First-principles data

| formula | symmetry | method | mean atomic volume at T = 300 K (r²SCAN, lattice vibrations included) [Å³/atom] | experiment |
|---|---|---|---|---|
| boron nitride (BN) | F4̄3m, no. 216 | r2SCAN, at 300 K with vibrations | 5.95 | volume 5.91 Å³/atom (diffraction) |
| beryllium telluride (BeTe) | F4̄3m, no. 216 | r2SCAN, at 300 K with vibrations | 22.93 | - |
| Bi2(SO4)3 | C2/c | r2SCAN, at 300 K with vibrations | 14.51 | - |
| ZrTiN | Pmmn, no. 59 | r2SCAN, at 300 K with vibrations | 14.57 | - |
| rock salt quicklime | Fm3̄m, no. 225 | r2SCAN, at 300 K with vibrations | 13.97 | volume 13.92 Å³/atom (298 K, diffraction) |
| Zn₃BeS₄ | R3m, no. 160 | r2SCAN+rVV10, at 300 K with vibrations | 18.27 | - |
| CoNiSi₄ | R3̄m, no. 166 | r2SCAN, at 300 K with vibrations | 12.78 | - |
| La₂RuRh₄B₄ | Fmmm, no. 69 | r2SCAN, at 300 K with vibrations | 14.36 | - |
| ScGeSi | Cmcm, no. 63 | r2SCAN, at 300 K with vibrations | 17.94 | - |
| Lu₂BeC₂ | I4/mmm, no. 139 | r2SCAN, at 300 K with vibrations | 14.27 | - |
| calcium dialuminate (CaAl₄O₇) | C2/c, no. 15 | r2SCAN, at 300 K with vibrations | 12.52 | volume 12.42 Å³/atom (295 K, diffraction) |
| Mg₂CdSeS₂ | Cmc2₁, no. 36 | r2SCAN+rVV10, at 300 K with vibrations | 24.54 | - |